First-principles data

scandium selenide Sc2Se3 (R-3m), 2D form, 1 ML
functional: sX-LDA
electron affinity: 5.0 eV

uranium bismuth telluride UBiTe (P4/nmm), neutral interstitial H, 24 atoms/cell
functional: DFT-LDA
density of states within about 0.4 eV of the Fermi level: 2.304 states/eV per atom
spin polarisation near the Fermi level: 86.40 %
net spin moment of the cell: 20.13 μB
largest spin moment on one atom: 2.375 μB

Ge2Bi2S5 (P-3m1), 2D form, 1 ML
functional: TPSS
ionization energy: 5.8 eV

wurtzite AlN (P63mc)
functional: r2SCAN meta-GGA
mean electron mass: 0.31 m_e

niobium selenide Nb3Se4 (P63/m)
functional: DFT (PBEsol)
lattice constant a: 9.993 Å
lattice constant c: 3.427 Å
measured: a = 10.012, c = 3.471 Å (Nb3Te4 type)

magnesium aluminum indium telluride Mg2AlIn3Te8 (C2)
functional: HSE06 hybrid DFT
hole mass (harmonic mean over directions): 0.521 m_e
energy of mixing from MgAl2Te4 and MgIn2Te4 in the Ama2 structure: 1.058 meV/atom

intermetallic AuIn6Bi2 (P2/m)
functional: r²SCAN+rVV10
density of states within about 0.2 eV of the Fermi level: 0.408 states/eV per atom

NbRhNi (Amm2), (100) surface, 17.3 Å film
functional: HSE06 hybrid DFT
theoretical band gap: 0.0 eV

intermetallic WCo2Al (P4/mmm), (110) facet, film thickness 9.6 Å
functional: r2SCAN meta-GGA
mean distance to the nearest neighbour: 2.449 Å
distance between the film's outermost nuclei: 8.070 Å
shortest distance between two atoms: 2.383 Å

Li2BF5 (Fddd), Si substituting for B, 1 in 4
functional: DD-r²SCANH
theoretical gap between filled and empty levels: 6.996 eV
net spin moment of the cell: 1 μB
largest spin moment on one atom: 0.313 μB

silver manganese tin sulfide Ag2MnSnS4 (I-4), Sb replacing Sn, substituted fraction x = 1/4
functional: HSE06 hybrid DFT
remark: doubtful: it includes the strain energy of another functional's geometry
substitution energy: 1.7 eV

zirconium palladium antimonide Zr3Pd4Sb4 (P1), neutral Zr vacancy (11-fold site), 33-atom simulation cell, with respect to the elemental phases
functional: r²SCAN+SOC
remark: doubtful: it includes the strain energy of another functional's geometry
defect formation energy: 2.9 eV

lanthanum copper germanide LaCu3Ge2 (P63/mmc)
functional: vdW-DF3-opt1
remark: doubtful: it includes the strain energy of another functional's geometry
energy of formation: -0.4 eV/atom

ZrP2S6 (P42/m), Pb substituting for P, 1 in 8
functional: r2SCAN meta-GGA
substitution energy: 2.6 eV

intermetallic Ni12Sn3Bi (P4/mmm), Zn replacing Ni (site 3 of 5), 8.33% Zn substitution
functional: PBEsol+DMFT
largest lasting moment of a d shell in the paramagnet: 0.106 μB
largest instantaneous moment of a d shell: 0.996 μB

intermetallic CrMnAl2 (P4mm), (110) facet, film thickness 4.1 Å
functional: vdW-DF2
net moment: 0.2 μB/atom

strontium vanadium oxide SrV2O6 (C2/m), (010) facet, film thickness 5.4 Å
functional: r2SCAN meta-GGA
mean distance to the nearest neighbour: 1.769 Å
distance between the film's outermost nuclei: 5.235 Å
shortest distance between two atoms: 1.603 Å

titanium tin platinum selenide TiSnPt2Se8 (P3m1)
functional: r2SCAN meta-GGA
density of states within about 0.4 eV of the Fermi level: 0.192 states/eV per atom

chalcopyrite CuAlS2, Cr replacing Cu, substituted fraction x = 1/10
functional: HSE06 hybrid DFT
theoretical widest gap near the Fermi level: 2.093 eV
theoretical gap between filled and empty levels: 2.093 eV
net spin moment of the cell: 5 μB
largest spin moment on one atom: 4.022 μB
measured: undoped CuAlS2 (I-42d): band gap 3.49 eV (300 K, optical)

strontium calcium silver arsenide SrCaAg2As2 (P-3m1), (11-20) facet, film thickness 4.5 Å
functional: DFT (PBEsol)
electron affinity: 3.3 eV

Sr2Au2Al (Fdd2), neutral O interstitial, 30-atom cell
functional: SOGGA
density of states within about 0.4 eV of the Fermi level: 0.509 states/eV per atom

intermetallic YScAg4 (Cmmm), (100) facet, film thickness 10.2 Å
functional: r2SCAN meta-GGA
density of states within about 0.2 eV of the Fermi level: 0.595 states/eV per atom

silver tin arsenide AgSn2As3 (Cc), (010) facet, film thickness 19.2 Å
functional: DFT (PBEsol)
surface energy: 0.5 J/m2

RbHgSbSe3 (P21/c), (001) surface, 12.6 Å film
functional: r2SCAN meta-GGA
ionization energy: 4.3 eV